[WC] CuV2O6 (space group P-1): magnetization M = 0.11 Bohr magnetons per atom
[r2SCAN+rVV10] MgCo5Ga4 (space group P4/mmm), (101)-oriented surface, 11.2 Å thick layer (remark: doubtful): magnetization M = 0.36 Bohr magnetons per atom
[r²SCAN] La2RuFeSi4 (space group Amm2), (010) surface, 6.3 Å film: magnetization M = 0.37 Bohr magnetons per atom
[PBEsol] MgNiN (space group P4/mmm), (110)-oriented surface, 11.0 Å thick layer: magnetization M = 0.03 Bohr magnetons per atom
[r²SCAN] Ni7RhPd2 (space group C2): magnetization M = 0.71 Bohr magnetons per atom
[PBEsol] Fe3Co2NiGe3 (space group Amm2): magnetization M = 0.90 Bohr magnetons per atom
[r2SCAN+rVV10] Co3Si (space group Cmcm), (001) surface, 10.9 Å film: magnetization M = 1.04 Bohr magnetons per atom
[PBEsol] Sc3CoIn2 (space group P4/mmm), (110)-oriented surface, 9.0 Å thick layer: magnetization M = 0.00 Bohr magnetons per atom
[BEEF-vdW] Heusler MnCo2Si (space group Fm-3m): magnetization M = 1.25 Bohr magnetons per atom [lab value: saturation moment per atom 1.25 μB (Heusler L2_1, low temperature magnetometry)]
[HSE06] CoNi3 (space group Imm2), (100)-oriented surface, 6.1 Å thick layer (remark: doubtful: the run may have ended in a false, metastable or unconverged electronic or spin state): magnetization M = 1.16 Bohr magnetons per atom
[HSE06] FeCu4S4 (space group I-42m): magnetization M = 0.44 Bohr magnetons per atom
[PBEsol] tetrataenite (FeNi), (110)-oriented surface, 3.5 Å thick layer: magnetization M = 1.78 Bohr magnetons per atom